Simulation summary

Ga3AlN3P (Imm2), Cm order with 42% unlike pairs / MACE-MPA-0+D3(BJ) (machine-learned potential) / B_0 115 GPa
hexagonal PdTe / r²SCAN / B_0 105 GPa
In1 La1 S2 (R-3m) / r²SCAN / B_0 42 GPa
NbRu5PtAl5 (I-4m2) / HSE / B_0 234 GPa
Ga1 Pt6 Sc1 (P4/mmm) / r²SCAN / B_0 229 GPa
Ag1 In9 Ni5 (P31m) / GGA-PBEsol / B_0 105 GPa
Au1 Pd2 Pt1 Zn1 (Cmcm) / GGA-PBEsol / B_0 199 GPa
FePd3 (I4/mmm) / EAM (force field) / B_0 198 GPa [lab value: FePd3 (atomically ordered cubic (Cu3Au type), Pm-3m): bulk modulus 188 GPa (single crystal, high-pressure single-crystal neutron diffraction)]
C4 Ti5 (I4/m) / MACE-MPA-0 (machine-learned potential) / B_0 230 GPa
Fe4AuGeC2 (P-6m2) / SevenNet-0 (machine-learned potential) / B_0 191 GPa
Cl6 Na3 Y1 (R-3) / GGA-PBEsol / B_0 22 GPa
Fe1 Ta7 (Im-3m) / GGA-PBEsol / B_0 212 GPa
Nb2TaAu2 (I4/mmm), on the lattice of Nb2VAu2 / GGA-PBEsol / B_0 252 GPa
Cd2 P4 Si1 Sn1 (I-4) / PET-OMAD-S (machine-learned potential) / B_0 72 GPa
PbMnWO6 (P312), on the lattice of BaMnWO6 / r²SCAN / B_0 78 GPa
LaAgBiF (P4/nmm) / PET-MAD-S 1.6 (machine-learned potential) / B_0 69 GPa
Cu1 K4 Rb1 Sb2 (R-3m) / r²SCAN / B_0 17 GPa
ScRhSnAl4 (P4/mmm), on the lattice of ScRhGaAl4 / HSE / B_0 135 GPa
Ge1 Na2 Sn1 Zn2 (P-6m2) / HSE / B_0 37 GPa
Al3 Co1 Ru4 (P4/mmm) / MACE-MPA-0 (machine-learned potential) (remark: not the ground state) / B_0 214 GPa
Mn2IrCo2PtAl2 (P-4m2) / SevenNet-0 (machine-learned potential) / B_0 195 GPa
As4 Ti1 (Cmmm) / rVV10 / B_0 69 GPa
Mo3 Nb1 Sc2 (R-3m) / HSE / B_0 160 GPa
CrI2 (Cmc21) / SevenNet-0+D3(BJ) (machine-learned potential) (remark: doubtful: it relaxed to a cell whose proportions differ from the given one's by over 8%) / B_0 24 GPa